{"compound": "Ni2NBr", "space_group": "#187", "method": "PBE", "E_f [eV/atom]": 0.55}
{"compound": "fcc Ag", "method": "WC", "N(E) within ~0.2 eV of E_F [states/eV per atom]": 0.263, "Fermi velocity averaged over the Fermi surface [10⁵ m/s]": 14.18}
{"compound": "wurtzite AlSb", "experimental value": "AlSb (F-43m): Poisson's ratio 0.268 (isotropic average of measured elastic constants), Knoop hardness 400 kgf/mm², longitudinal speed of sound 4.85 km/s (298 K), transverse speed of sound 2.84 km/s", "method": "revPBE", "elastic constant C33 [GPa]": 101.4, "elastic constant C44 [GPa]": 23.20, "Poisson's ratio ν_H in the Hill approximation": 0.250, "hardness (Vickers, empirical estimate) [GPa]": 4.274, "longitudinal wave speed c_L in a polycrystal [km s⁻¹]": 4.590, "transverse wave speed c_T in a polycrystalline solid [km s⁻¹]": 2.650}
{"compound": "L10 PdZn", "space_group": "P4/mmm", "method": "PET-OMat-S (machine-learned potential)", "E_f [eV/atom]": -0.57}
{"compound": "FeCo3B2", "space_group": "#42", "method": "SevenNet-l3i5 (machine-learned potential)", "remark": "without LO-TO splitting", "maximum zone-center phonon frequency (no LO-TO splitting) [cm-1]": 491}
{"compound": "InBi", "space_group": "#129", "system": "+2.4% uniaxial strain along [001], other dimensions held", "method": "PBE", "lowest optical phonon frequency at Γ (imaginary shown as negative) [cm-1]": 39.59}
{"compound": "Cd2Sn2S3Te", "space_group": "#47", "system": "at 4 GPa", "method": "PBE", "computed bandgap [eV]": 0.00}
{"compound": "SnSe", "system": "sheet", "method": "r²SCAN", "remark": "doubtful", "EA [eV]": 3.90}
{"compound": "W2Mo2BP", "space_group": "#4", "system": "+1% uniaxial strain along [100]", "method": "r²SCAN", "N(E) within ~0.4 eV of E_F [states/eV per atom]": 0.497, "E_strained − E_unstrained [meV/atom]": 1.596, "applied uniaxial stress (σ > 0 for tension) [GPa]": 3.610}
{"compound": "GaNbS2Se2", "system": "2D slab", "method": "r²SCAN", "remark": "doubtful", "ionization potential (IP) [eV]": 5.75}
{"compound": "wurtzite ZnS", "space_group": "P63mc", "system": "-2.4% uniaxial strain along [11-20]", "experimental value": "unstrained ZnS (2H, P63mc): band gap 3.91 eV (2 K, gap at Gamma)", "method": "PBEsol", "computed minimum direct band gap [eV]": 2.072}
{"compound": "Sr2BiTaO6", "space_group": "#25", "method": "rev-vdW-DF2", "remark": "doubtful", "m_e* [m₀]": 3.01}
{"compound": "ordered Sb2S1.5Te1.5", "space_group": "#12", "system": "-1% biaxial strain in the (001) plane", "method": "PBE+D3(BJ)", "unit-cell parameter a [Å]": 19.93, "cell parameter along the b axis [Å]": 4.032, "c-axis lattice parameter [Å]": 6.957, "ρ [g/cm³]": 5.753, "average distance from each atom to its closest neighbor [Å]": 2.769, "shortest Sb–neighbor distance in the first coordination shell [Å]": 2.607}
{"compound": "Ni4PtSi3", "space_group": "R3", "method": "PBE", "computed bandgap [eV]": 0.00}
{"compound": "Ti7IrSi8", "space_group": "#6", "method": "PBE", "computed bandgap [eV]": 0.00}
{"compound": "ScIn2GaO6", "space_group": "#146", "system": "-2.4% uniaxial strain along [11-20], other dimensions held", "method": "LDA", "remark": "doubtful", "E_strained − E_unstrained [meV/atom]": 7.349}